DFT (PBEsol) run on Cd2Cl3Ge2N3 (R3, no. 146) finished: volume per atom = 16 A^3/atom
MACE-MPA-0 (machine-learned potential) run on Bi2O6PbSn (R3, no. 146), (10-10) in-plane biaxial strain of +2% finished: volume per atom = 17 A^3/atom
PET-MAD-S 1.6 (machine-learned potential) run on ordered Hf0.75Ti0.25O2 (I-42m, no. 121), -2.4% axial strain in the [110] direction finished: volume per atom = 11 A^3/atom
rigid-ion Morse (force field) run on ordered Ba0.5Ca0.5ZrO3 (Amm2, no. 38) finished: volume per atom = 14 A^3/atom
DFT-LDA run on Al2C4Mo3Ti3 (P-3m1, no. 164) finished: volume per atom = 12 A^3/atom
r2SCAN meta-GGA run on Ni2Ag3Al3 (P4mm) finished: volume per atom = 15 A^3/atom
MEAM (force field) run on face-centered cubic Ti finished: volume per atom = 18 A^3/atom; vs expt.: Ti (P63/mmc): volume = 17.66 Å³/atom (diffraction)
DFT-LDA run on BaO6Sn3Sr2 (C2, no. 5), (001) in-plane biaxial strain of -2.4% finished: volume per atom = 16 A^3/atom
DFT (PBEsol) run on ordered Ba0.5Sr0.5TiO3 (I4mm, no. 107) finished: volume per atom = 12 A^3/atom
DFT-LDA run on AsSbSeTe2 (R3m, no. 160) finished: volume per atom = 27 A^3/atom
DFT (PBE) run on Mo2N4NbTi (Cm, no. 8), under an applied pressure of 4.5 GPa finished: volume per atom = 10 A^3/atom
PET-OMat-S (machine-learned potential) run on CsLaSe6Zr2 (P-6m2, no. 187) finished: volume per atom = 28 A^3/atom
DFT (PBEsol) run on Cd3S2Se (P2/m) finished: volume per atom = 21 A^3/atom
DFT (PBEsol) run on Fe13Mn3 (P4/mmm, no. 123) finished: volume per atom = 11 A^3/atom
MEAM (force field) run on CoCu3 (Cmmm), +2% uniaxial strain along [100] finished: volume per atom = 12 A^3/atom
DFT-LDA run on BiClTe (P6_3mc, no. 186) finished: volume per atom = 31 A^3/atom
CHGNet 0.3.0 (machine-learned potential) run on Al2MoO6 (P42/mnm) finished: volume per atom = 10 A^3/atom
DFT-LDA run on Sc2InN3 (P-3m1), +2% uniaxial strain along [0001] finished: volume per atom = 11 A^3/atom
r2SCAN+rVV10 run on L12 NbRu3 (Pm-3m, no. 221), under an applied pressure of 7.5 GPa finished: volume per atom = 14 A^3/atom
DFT (PBE) run on CsCl-type InRh (Pm-3m, no. 221) finished: volume per atom = 17 A^3/atom; vs expt.: volume = 16.32 Å³/atom (diffraction)
PET-MAD-S 1.6 (machine-learned potential) run on Pb2Au (I4/mcm) finished: volume per atom = 26 A^3/atom; vs expt.: volume = 25.13 Å³/atom (diffraction)
PBE+D3(BJ) run on ordered In2S1.5Te1.5 (Cm, no. 8) finished: volume per atom = 27 A^3/atom
DFT (PBE) run on AuAlN2 (R3m) finished: volume per atom = 13 A^3/atom
PBE+D3 run on ordered Ga1.5Al0.5NAs (Cmm2, no. 35) finished: volume per atom = 17 A^3/atom